compound; symmetry; case; functional; volume [Å³ per atom]; expt.
rhombohedral ordered In0.5Al1.5O3; No. 146; biaxially strained by +1% in the (0001) plane; MACE-MPA-0 (machine-learned potential); 9.8; -
Pt4GeSi3; P21/m; -; PBEsol; 15.2; -
rhombohedral ordered CdSe0.5Te0.5; No. 160; -; Stillinger-Weber (force field); 30.7; -
rhombohedral AlO3Sc; No. 155; biaxially strained by -1.5% in the (11-20) plane; rigid-ion Morse (force field); 9.9; unstrained AlO3Sc (Pnma): volume 9.30 Å³/atom (283 K, diffraction)
tetragonal ordered Ga0.8Al0.2N; No. 119; -; r2SCAN; 11.2; -
tetragonal ordered Hf0.5Ti0.5N; No. 123; biaxially strained by -1% in the (100) plane; PET-OMat-S (machine-learned potential); 10.6; -
cubic Sb4Si3; No. 227; -; r2SCAN; 26.2; -
NaNbO3; R3m; -; PBEsol; 12.4; NaNbO3 (Pbcm): volume 11.88 Å³/atom (diffraction)
tetragonal BaGeK2O4; No. 82; pressure: 12 GPa; WC; 15.5; -
monoclinic Ga2In6Se5Te3; No. 6; biaxially strained by +1% in the (001) plane; MACE-MPA-0+D3(BJ) (machine-learned potential); 30.9; -
Ti3C2Si; P63/mmc; +0.75% biaxial strain in the (11-20) plane; PET-MAD-S 1.6 (machine-learned potential); 12.2; unstrained Ti3C2Si (P63/mmc): volume 11.89 Å³/atom (diffraction)
hexagonal ClLi; No. 186; ε_[0001] = -0.8%, uniaxial; PBE; 20.8; unstrained ClLi (Fm-3m): volume 17.00 Å³/atom (diffraction)
rhombohedral ordered Mg0.5Zn0.5O; No. 166; biaxially strained by -1.5% in the (0001) plane; SevenNet-0 (machine-learned potential); 9.7; -
orthorhombic Co6Rh; No. 63; -; PET-OMat-S (machine-learned potential); 12.2; -
trigonal BiClMn2; No. 156; pressure: 6 GPa; PBE; 18.6; -
Ba2FeNbO6; P4/mmm; +1.5% biaxial strain in the (001) plane; PBE; 14.0; -
SiGe2; P3m1; -; GFN1-xTB (tight binding); 23.5; -
rhombohedral CrO3Ti; No. 148; -; PBE; 10.2; -
tetragonal HfO5W; No. 107; -; PET-OMat-S+D3(BJ) (machine-learned potential); 19.6; -
orthorhombic CoO6Y3; No. 36; -; PBE+U; 13.5; -
rhombohedral Mo4Se3; No. 166; -; PBE+D3(BJ); 16.8; -
L12 Au3Pt; No. 221; ε_[111] = +1%, uniaxial; EAM (force field); 17.3; -
tetragonal O6Pb2ScTa; No. 123; pressure: 4 GPa; SevenNet-0 (machine-learned potential); 13.5; -
orthorhombic CsLaO6Zr2; No. 38; ε_[010] = -2%, uniaxial; r2SCAN; 14.5; -